Mg2ZnO3 (space group P-3m1) / LDA / volume: 9.2 Å³ per atom
ZrGeSiO₆ (space group No. 3), at 5 GPa / rigid-ion Morse (force field) / volume: 18.1 Å³ per atom
PtCuTi (space group No. 216) / EAM (force field) / volume: 16.1 Å³ per atom
In₂MnSnTe₄ (space group No. 121), -0.8% (001) biaxial strain / MACE-MPA-0 (machine-learned potential) / volume: 32.4 Å³ per atom
alpha-GeTe, +1.5% (0001) biaxial strain / WC / volume: 27.5 Å³ per atom [experiment: unstrained GeTe (Fm-3m): volume = 27.16 Å³/atom (diffraction)]
Pb₂TiRuO₆ (space group No. 87) / PBEsol / volume: 12.1 Å³ per atom
Ag₂PbO₂ (space group No. 15), -1.5% (001) biaxial strain / PBE / volume: 18.4 Å³ per atom [experiment: unstrained Ag2PbO2 (C2/c): volume = 17.30 Å³/atom (diffraction)]
zinc blende SiGe / GFN1-xTB (tight binding) / volume: 23.1 Å³ per atom